Computed values

r2SCAN, at 300 K with vibrations run on AuCu3-type ThSn3 in Pm-3m finished: vibrationally corrected r²SCAN volume at room temperature = 27.12 A^3/atom; vs lab value: volume = 26.31 Å³/atom (diffraction)
r2SCAN+rVV10 run on LiC8 in R3m finished: optical transmission window width above the lowest-energy plasmon = 0.99 eV, width of the spectral range with hyperbolic behavior = 1.89 eV, CIE 1976 a,b chroma = 69, CIE L* = 81, redness (a*) = -16, CIELAB b* = 67
HSE06 hybrid DFT run on CaSn3GeTe5 in No. 8 finished: calculated band gap = 0.71 eV
r2SCAN meta-GGA run on CsRh2Cd4 in No. 123 finished: rms group velocity of electrons at the Fermi energy = 5.22 10⁵ m/s, intermediate-to-minimum plasma frequency ratio = 1.7
r2SCAN meta-GGA run on InBAs2 in No. 122 finished: V/N = 19.8 A^3/atom
r2SCAN+rVV10, for the best-conducting or the mean polarisation run on Zr2Rh in No. 139 finished: energy of the lowest-lying plasmon mode for the most conducting or the mean polarization = 11.96 eV
r2SCAN meta-GGA run on thallium(I) orthovanadate in No. 173 finished: V/N = 21.5 A^3/atom
scattering in proportion to the density of states in r2SCAN with spin-orbit coupling run on RbTaCl6 in No. 216, temperature: 600, doping: 21 finished: S (n-type, 10²¹ cm⁻³, 600 K, 1/τ ∝ DOS) = -152 μV/K, thermopower at 600 K for hole doping of 10²¹ cm⁻³ in the DOS scattering model = 179 μV/K
r2SCAN+rVV10 run on BeWN2 in No. 160 finished: net magnetic moment μ = 0.00 μB per atom
HSE06 hybrid DFT run on Li2CdSiTe4 in No. 111 finished: formation enthalpy = -0.61 eV per atom
r2SCAN+rVV10 run on HfTaTe in P4/nmm finished: current spin polarization P (majority minus minority) = 0.0 %, rms group velocity of electrons at the Fermi energy = 3.90 10⁵ m/s, smallest principal plasma frequency = 1.51 eV, ρλ product = 21.1 10⁻¹⁶ Ω m², ρ_0λ along the optimal transport axis = 15.4 10⁻¹⁶ Ω m², worst-axis ρλ product = 84.9 10⁻¹⁶ Ω m²
r2SCAN+rVV10 run on PtGeSe in Pca21 finished: DOS effective mass of electrons m_de = 0.48 m0, electron effective mass in the lightest direction = 0.16 m0, electron effective mass in the heaviest direction = 0.26 m0, interband spacing to the next-higher band at the electron band edge = 0.63 eV, valence-band DOS effective mass = 1.00 m0, smallest principal effective mass of holes = 0.25 m0